DFT results

We ran r2SCAN on sinoite (disilicon dinitride oxide) (-3% biaxial strain in the (010) plane) and found that its calculated minimum direct energy gap is 6.081 eV.
We ran HSE06@PBE on calcite CaCO3 (R-3c) (+2.25% shear strain between [1-100] and [0001]) and found that its calculated minimum direct energy gap is 7.372 eV.
When a 2D slab of SbOBr (antimonyl bromide) (on the lattice of VOBr) is calculated with r2SCAN, the calculated minimum direct energy gap is 1.634 eV.
We ran PBEsol on GaScYN3 (P3m1) and found that its calculated minimum direct energy gap is 1.717 eV.
We ran PBE0@PBE on Cd3Se2Te (P63mc) and found that its calculated minimum direct energy gap is 1.535 eV.
We ran HSE06 on AlNaTe2 (I4/mcm) and found that its calculated minimum direct energy gap is 1.992 eV.
When SnSi5C6 (P3m1) (-1.5% uniaxial strain along [11-20]) is calculated with HSE06@PBE, the calculated minimum direct energy gap is 3.330 eV.
When Sr3Hf2ZrO9 (P4/mmm) (+3% biaxial strain in the (001) plane) is calculated with optB88-vdW, the calculated minimum direct energy gap is 3.695 eV.
We ran HSE06 on CuNaSe (P4/nmm) and found that its calculated minimum direct energy gap is 1.256 eV.
When akimotoite (MgSiO3) (R-3) is calculated with r2SCAN, the calculated minimum direct energy gap is 7.219 eV. As measured, MgSiO3 (enstatite, Pbca) has a band gap of 8.8 eV (300 K, normal-incidence specular reflectance).
We ran PBE0@PBE on Ga2PAs (P3m1) (-1.5% biaxial strain in the (0001) plane) and found that its calculated minimum direct energy gap is 2.550 eV. When GaP0.5As0.5 (alloy, F-43m) is measured, the smallest direct gap is 2.04 eV (polycrystal, 1e+17 carriers per cm³, 300 K, electroreflectance).
We ran PW91 on zinc-blende AlP (F-43m) (on the lattice of GaP) and found that its calculated minimum direct energy gap is 3.174 eV. When unstrained AlP (F-43m) is measured, the smallest direct gap is 3.62 eV (experimental value from Madelung's handbook).
We ran revPBE on a sheet of GeSSe (+1.5% biaxial strain in its plane) and found that its calculated minimum direct energy gap is 0.773 eV.
We ran r2SCAN on SnC3O8 (C2) (on the lattice of GeC3O8) and found that its calculated minimum direct energy gap is 3.813 eV.
We ran PW91 on rhombohedral aluminium carbide (-0.8% biaxial strain in the (0001) plane) and found that its calculated minimum direct energy gap is 2.047 eV.
We ran HSE06@PBE on Sn2BiTaO6 (Pmm2) and found that its calculated minimum direct energy gap is 2.761 eV.
When LaCN2Cl (P21/m) is calculated with optB88-vdW, the calculated minimum direct energy gap is 3.527 eV.
When Ge3Si3N8 (C2) (-1% biaxial strain in the (010) plane) is calculated with HSE06@PBE, the calculated minimum direct energy gap is 4.447 eV.
When Li4TiO4 (lithium orthotitanate) (Cmcm) (+6.75% shear strain between [001] and [010]) is calculated with HSE06, the calculated minimum direct energy gap is 6.429 eV.
When Sn2HfGeN4 (Cm) is calculated with PBEsol, the calculated minimum direct energy gap is 1.525 eV.
When InSc2N3 (P-3m1) is calculated with HSE06, the calculated minimum direct energy gap is 3.349 eV.
We ran GW (G0W0 from PBE) on MgZnO2 (P3m1) (+3.6% biaxial strain in the (0001) plane) and found that its calculated minimum direct energy gap is 3.208 eV. Experiment gives MgZnO2 (alloy, P63mc) a band gap of 4.5 eV (film).
We ran HSE06 on 2H delafossite silver cobaltite (+0.75% biaxial strain in the (0001) plane) (remark: doubtful: the step to a band edge, which was taken from another method's bands, may not hold here) and found that its calculated minimum direct energy gap is 3.063 eV.
We ran r2SCAN on caesium silver antimony chloride double perovskite (-1% biaxial strain in the (110) plane) and found that its calculated minimum direct energy gap is 2.630 eV.
We ran GW (G0W0 from PBE) on Zn2MgSSe2 (P3m1) (on the lattice of CdZn2SSe2) and found that its calculated minimum direct energy gap is 2.530 eV.
We ran PBE+D3(BJ) on Al4Sb3As (P-43m) and found that its calculated minimum direct energy gap is 0.941 eV.
When Si2GeO6 (C2) is calculated with HSE06@PBE, the calculated minimum direct energy gap is 6.642 eV.
We ran HSE06 on HfNiSi (F-43m) (-2.25% biaxial strain in the (001) plane) and found that its calculated minimum direct energy gap is 1.449 eV.
When zinc-blende cadmium(II) selenide (F-43m) is calculated with LDA, the calculated minimum direct energy gap is 0.373 eV. When CdSe (F-43m) is measured, the band gap is 1.7 eV (zincblende, 300 K).
When LaTlCs2Cl6 (Fm-3m) is calculated with PBE, the calculated minimum direct energy gap is 3.955 eV.
When ilmenite NaBiO3 (R-3) (+5.4% shear strain between [11-20] and [1-100]) is calculated with LDA, the calculated minimum direct energy gap is 1.197 eV.
When BeO (F-43m) (-1.6% biaxial strain in the (111) plane) is calculated with PBE0@PBE, the calculated minimum direct energy gap is 10.18 eV. In experiments on unstrained BeO (P63mc), the band gap is 10.6 eV.